AgTlTe in Pnma, +0.8% biaxial strain in the (001) plane / PBE / volume per atom: 29.2 Å³ per atom [lab value: unstrained AgTlTe (Pnma): volume = 27.44 Å³/atom (diffraction)]
Ta3Mo2 in Fmmm, orthorhombic / SevenNet-l3i5 (machine-learned potential) / volume per atom: 17.3 Å³ per atom
MgCdZn2O4 in P4mm, tetragonal / LDA / volume per atom: 10.9 Å³ per atom
Ru4CoNiAl6 in Cmmm, orthorhombic / PBEsol / volume per atom: 12.7 Å³ per atom
Li2ZrWO6 in R3, rhombohedral, -4.5% equibiaxial strain in (0001) / PW91 / volume per atom: 10.4 Å³ per atom
Ge2BiSbTe5 in Cm, monoclinic, +1% equibiaxial strain in (010) / CHGNet 0.3.0 (machine-learned potential) / volume per atom: 32.6 Å³ per atom
B2 CoGa, under uniaxial strain of +1.6% in the [111] direction / PBE / volume per atom: 12.1 Å³ per atom [lab value: unstrained CoGa (Pm-3m): volume = 11.92 Å³/atom (diffraction)]
In6Te2Se3S in Cm, monoclinic, -4.5% equibiaxial strain in (010) / MACE-MPA-0+D3(BJ) (machine-learned potential) / volume per atom: 29.6 Å³ per atom
InFeNAs in P3m1, trigonal / r2SCAN+rVV10 / volume per atom: 15.8 Å³ per atom
PtAs2 in I4/mmm, tetragonal / PBE+D3(BJ) / volume per atom: 17.4 Å³ per atom [lab value: PtAs2 (Pa-3): volume = 17.70 Å³/atom (diffraction)]
LiAlO2 in R-3m, rhombohedral / SevenNet-0 (machine-learned potential) / volume per atom: 10.0 Å³ per atom [lab value: LiAlO2 (P41212): volume = 10.52 Å³/atom (diffraction)]
GaInAsSb in Pmm2, orthorhombic, under uniaxial strain of +2% in the [010] direction / PBE / volume per atom: 30.2 Å³ per atom
GdVO4 in I41/amd, tetragonal / PBE / volume per atom: 14.1 Å³ per atom [lab value: volume = 13.86 Å³/atom (293 K, diffraction)]
CdMnTe2 in R3m, rhombohedral, under uniaxial strain of -1.5% in the [11-20] direction / SevenNet-0+D3(BJ) (machine-learned potential) (remark: not the ground state) / volume per atom: 32.3 Å³ per atom
MgZnGe2O6 in R3, rhombohedral, under uniaxial strain of -0.8% in the [0001] direction / SevenNet-0 (machine-learned potential) / volume per atom: 10.2 Å³ per atom
SrTiO3 in R3m / rigid-ion Morse (force field) (remark: doubtful) / volume per atom: 12.1 Å³ per atom [lab value: SrTiO3 (Pm-3m): volume = 11.91 Å³/atom (diffraction)]